First-principles data

crystal; symmetry; system; theory; remark; result; experimental value
ZrCrAgS4; P2/m, no. 10; -; GGA-PBEsol; -; largest spin moment on one atom 2.812 μB; -
VKTeO4; P63, no. 173; -; PBE+U; -; largest spin moment on one atom 1.850 μB; -
Pb9Fe2Cs; P6/mmm, no. 191; -; GGA-PBE; -; largest spin moment on one atom 2.470 μB; -
NbHf2TiO8; Pmmm, no. 47; (100) biaxial strain, ε∥ = +2.4%, ε⊥ = 0; GGA-PBEsol; -; "largest spin moment on one atom 0.292 μB; mean in-plane stress, positive in tension 10.54 GPa"; -
Mn4Co4Si3Sn; Pm, no. 6; -; GGA-PBE; -; largest spin moment on one atom 3.080 μB; -
Sb2Sr2CdFe2O8; I4/mmm, no. 139; -; optB86b-vdW+U; -; largest spin moment on one atom 3.459 μB; -
Mn2Ca3O7; Cmcm, no. 63; -; DFT-LDA; -; largest spin moment on one atom 2.783 μB; -
gamma-HFeO2; Cmcm, no. 63; P = 2.5 GPa; LAK; not the ground state; largest spin moment on one atom 4.204 μB; HFeO2 (α (goethite), Pnma) at ambient pressure: ordered moment 4 μB (for Fe)
Mn3NiLi2O8; R-3m, no. 166; under biaxial strain of -1% in the (0001) plane; LDA+U; not the ground state; largest spin moment on one atom 3.053 μB; LiNi0.5Mn1.5O4 (P4332): ordered moment 2.8 μB (for Mn, at 5 K, by neutron diffraction, on a powder)
CeLaZn4; Imm2; -0.75% biaxial strain in the (001) plane; GGA-PBEsol; -; "largest spin moment on one atom 0.315 μB; energy relative to the unstrained cell 0.644 meV/atom; mean in-plane stress, positive in tension -0.569 GPa"; -
Cu5Pd5EuK; Cmm2, no. 35; -; GGA-PBE; -; largest spin moment on one atom 6.947 μB; -
Sr2CrMoO6; Fm-3m; -; r²SCAN; doubtful: differences from other cells or methods may come from unequal k-meshes, smearings or other settings; largest spin moment on one atom 2.189 μB; -
CaMn2Te3; P-3m1; -; r²SCAN; not the ground state; largest spin moment on one atom 4.464 μB; -
Bi2MnTe4; R-3m, no. 166; -3% [11-20] uniaxial strain; PBE+D3(BJ); -; "largest spin moment on one atom 4.153 μB; energy relative to the unstrained cell 4.629 meV/atom; uniaxial stress, positive in tension -1.614 GPa"; unstrained Bi2MnTe4 (R-3m): ordered moment 4.04 μB (for Mn, 10 K, neutron powder diffraction)
FeTe; Cmcm, no. 63; in the VTe lattice; HSE; -; largest spin moment on one atom 3.393 μB; unstrained FeTe (P4/nmm): ordered moment 2.3 μB (for Fe, approximate)
Co3Sn2S2; R-3m; +1% biaxial strain in the (0001) plane; PBE+rVV10L+U; -; largest spin moment on one atom 1.179 μB; unstrained Co3Sn2S2 (rhombohedral shandite-type, kagome Co layers, R-3m): ordered moment 0.32 μB (single crystal, for Co, 2 K, bulk magnetization)
α-FeBiO3; -; P = 8 GPa; PBEsol+U; -; largest spin moment on one atom 4.265 μB; FeBiO3 (rhombohedrally distorted perovskite, R3c) at ambient pressure: ordered moment 4.11 μB (single crystal, for Fe)
ordered TiCl1.5I1.5; Pm, no. 6; -; RPBE; -; largest spin moment on one atom 0.000 μB; -
Ga2Co2Fe; Pmma, no. 51; -; GGA-PBE; -; largest spin moment on one atom 2.490 μB; -
Ga2NiO4; R3m, no. 160; +2.25% [0001] uniaxial strain; PBE+U; -; largest spin moment on one atom 1.793 μB; -
FeRuAl2O6; R3, no. 146; -; GGA-PBEsol; doubtful; largest spin moment on one atom 3.419 μB; -
MnPd2Sb; Fm-3m; on the lattice of MnNi2Sb; GGA-PBEsol; -; largest spin moment on one atom 3.483 μB; -
Co3GdSi2; Imma, no. 74; -; PBE+U; -; largest spin moment on one atom 6.910 μB; -
LiMnO2; P2/c; +1.5% shear strain between [001] and [010]; PBE+U; -; largest spin moment on one atom 3.689 μB; unstrained LiMnO2 (Pmmn): ordered moment 3.69 μB (for Mn, 11 K, neutron powder diffraction)